DFT results

Crystal  Space group  System  Theory  Computed band gap [eV]  experimental value
1T-TiTe<sub>2</sub>  -  -  GW (G0W0 from PBEsol)  0.00  band gap 0 eV (metallic, no gap)
LiCuGa2O4  P-6m2  -  mBEEF  1.24  -
In<sub>3</sub>Ga<sub>3</sub>As<sub>4</sub>P<sub>2</sub>  P3m1  -  vdW-DF-cx  0.00  -
W<sub>2</sub>P  I4/mcm  in the unit cell of W<sub>2</sub>B  TM  0.00  -
Ti4GaSn  C2/m  -  HSE06  0.00  -
SnSi<sub>7</sub>  Cm  -1.6% isotropic strain within the (001) plane  evGW0@r2SCAN  0.65  -
NbRh  P4/mmm  -0.8% isotropic strain within the (100) plane  HSE06  0.00  unstrained NbRh (L1_0, P4/mmm): band gap 0 eV (a metal, no gap)
SrPdAuSi<sub>2</sub>  I-4m2  +2.4% [110] uniaxial strain, lateral dimensions fixed  PBEsol  0.00  -
TiAs<sub>2</sub>O<sub>6</sub>F<sub>2</sub>  P-3m1  in the unit cell of HfAs<sub>2</sub>O<sub>6</sub>F<sub>2</sub>  HSE06+D3  3.99  -
AuF2  Cmce  +2% uniaxial strain along [001], other dimensions held  HISS  0.00  -
GaAl<sub>4</sub>Sb<sub>5</sub>  I-4m2  -  HSE06  1.49  Al0.8Ga0.2Sb (alloy, F-43m): band gap 1.49 eV (300 K, cast ingot, p-type 8.6e17 to 2.8e18 cm-3, optical)
Ru2Co2Ni  P2/m  -  LDA  0.00  -
In<sub>4</sub>AlPAs<sub>4</sub>  Imm2  +3% uniaxial strain parallel to [100]  HSE06  0.82  -
LaYO<sub>3</sub>  P3m1  -1.5% isotropic strain within the (0001) plane  LDA (VWN)  4.00  -
wurtzite BeS  -  at a pressure of 1.5 GPa  HSEsol  4.37  BeS (F-43m) at ambient pressure: band gap 5.5 eV
IrAuIn<sub>2</sub>  Pmmm  -  HSE06  0.00  -
NiAu4Cu2  I4/mmm  -  vdW-DF-cx  0.00  -
Ag<sub>3</sub>AuTeSe  Cm  -  r2SCAN+rVV10  0.43  -
VPd  Pmma  -0.75% uniaxial strain parallel to [100]  optPBE-vdW  0.00  -
CdHgS2  R3m  at 4.5 GPa  HSE06  1.13  -
Ca<sub>2</sub>FeH<sub>6</sub>  Fm-3m  -  B3LYP  4.21  -
TiHfB<sub>2</sub>  Amm2  -  LDA  0.00  -
In5AsSb4  R3m  -  r2SCAN+SOC  0.00  -
Pt<sub>2</sub>Rh  P-3m1  -  LDA  0.00  -
RbKPdBr<sub>4</sub>  Pmmm  shear strain of +3.38% between the [001] and [100] directions  r2SCANh  2.32  -
Ba2CaO3  C2/c  -  DD-RSH-CAM  5.83  -
marcasite FeTe<sub>2</sub>  Pnnm  at a pressure of 3 GPa  HSE06  1.11  FeTe2 (Pnnm) at ambient pressure: band gap 0.92 eV (thermal gap)
InAl<sub>2</sub>P<sub>2</sub>Sb  Imm2  -  HSE06  0.91  -
TaTi<sub>5</sub>C<sub>3</sub>  P31m  -  SG4  0.00  -
LiHfRhSi  F-43m  -  DD-r2SCANH  2.17  -
SrIn<sub>2</sub>I<sub>4</sub>  C2/m  (010)-plane biaxial strain: -2.4%, cell clamped out of plane  HSE06  2.65  -
YAgS<sub>2</sub>  C2/m  -  LDA  1.87  -